Calculated properties

Compound  Symmetry  Functional  Remark  Result  measured
magnesium gallium selenide (MgGa2Se4)  Pnnm  HSE  -  calculated direct band gap 2.34 eV  MgGa2Se4 (defect chalcopyrite-like, tetragonal, I-4): band gap 2.96 eV (powder, 300 K, UV-Vis-NIR diffuse reflectance)
SiC  P-6m2  HSE  -  calculated direct band gap 3.83 eV  SiC (cubic, F-43m): smallest direct gap 6.0 eV (300 K)
ZnSBr2  P2  HSE  -  calculated direct band gap 3.95 eV  -
2H-MoS2  P63/mmc  HSE  -  calculated direct band gap 2.12 eV  -
MgCd3Te4  P-43m  HSE  -  calculated direct band gap 1.93 eV; ρ 5.19 g/cm^3  -
AlSCl7  Pc  HSE  -  calculated direct band gap 4.06 eV  -
Mg6AsPN2  Pmn21  HSE  -  calculated direct band gap 2.32 eV; calculated E_g (with SOC) 2.29 eV  -
manganese gallium oxide (MnGaO3)  P-1  HSE  -  calculated direct band gap 3.50 eV  -
magnesium titanium oxide (Mg3Ti2O7)  P-1  HSE  -  calculated direct band gap 4.94 eV  -
MoGaSr2O5N  Cc  HSE  -  calculated direct band gap 4.29 eV; calculated E_g (with SOC) 4.13 eV  -
Mg2Ge3O8  Pmn21  HSE  -  calculated direct band gap 5.24 eV; ρ 4.92 g/cm^3; decomposition energy (negative if stable) 26 meV atom⁻¹  -
scandium indium oxide (Sc4In2O9)  P-3c1  HSE  -  calculated direct band gap 5.43 eV  -
Sn2MgCa2Li2Te6  R3m  HSE  -  calculated direct band gap 1.27 eV  -
NiSi3P4  I-42m  HSE  -  calculated direct band gap 1.00 eV  -
sodium vanadium oxide (NaVO3)  Pbcn  HSE  -  calculated direct band gap 4.88 eV  NaVO3 (C2/c): band gap 3.1 eV (powder, 295 K, diffuse reflectance)
Sr2NdBiO6  P21/c  HSE  4f levels left out  calculated direct band gap 3.89 eV  -
Mg3BeTe4  I-42m  r²SCAN  -  calculated direct band gap 2.90 eV  -
potassium samarium telluride (KSmTe2)  R-3m  r2SCAN+rVV10  4f levels left out  calculated direct band gap 2.34 eV  -
MgInO5P  Pnnm  HSE  -  calculated direct band gap 4.53 eV; calculated E_g (with SOC) 4.38 eV  -
ZnSi2N2  Pbca  HSE  -  calculated direct band gap 1.28 eV  -
potassium niobium oxide (KNb3O8)  Pmmn  HSE  -  calculated direct band gap 4.42 eV; ρ 3.96 g/cm^3  -
calcium cadmium oxide (Ca3CdO4)  Pm-3m  HSE  -  calculated direct band gap 3.46 eV  -
magnesium zirconium fluoride (MgZrF6)  P312  HSE  -  calculated direct band gap 9.22 eV  -
Sr3ZrO5  P4/mbm  HSE  -  calculated direct band gap 5.11 eV; calculated E_g (with SOC) 5.08 eV  -
barium magnesium iodide (BaMg2I6)  P-31m  r²SCAN  -  calculated direct band gap 3.96 eV  -
Mg2Pa2O7  Fd-3m  HSE  -  calculated direct band gap 4.11 eV  -
RbMgSb  Cmcm  HSE  -  calculated direct band gap 1.57 eV; calculated E_g (with SOC) 1.40 eV  -
lithium calcium titanium oxide (Li2CaTiO4)  P3121  HSE  -  calculated direct band gap 6.37 eV  -
OsSbSe  P21/c  HSE  -  calculated direct band gap 1.94 eV  -
hafnium oxide (HfO2)  Pbca  HSE  -  calculated direct band gap 6.04 eV  HfO2 (monoclinic, P21/c): smallest direct gap 5.61 eV (powder, 300 K, diffuse reflectance)
AlInCu2Se3S  P1  HSE  -  calculated direct band gap 1.60 eV; calculated E_g (with SOC) 1.55 eV  -
Al12C5S8  I-4  r2SCAN+rVV10  -  calculated direct band gap 2.34 eV  -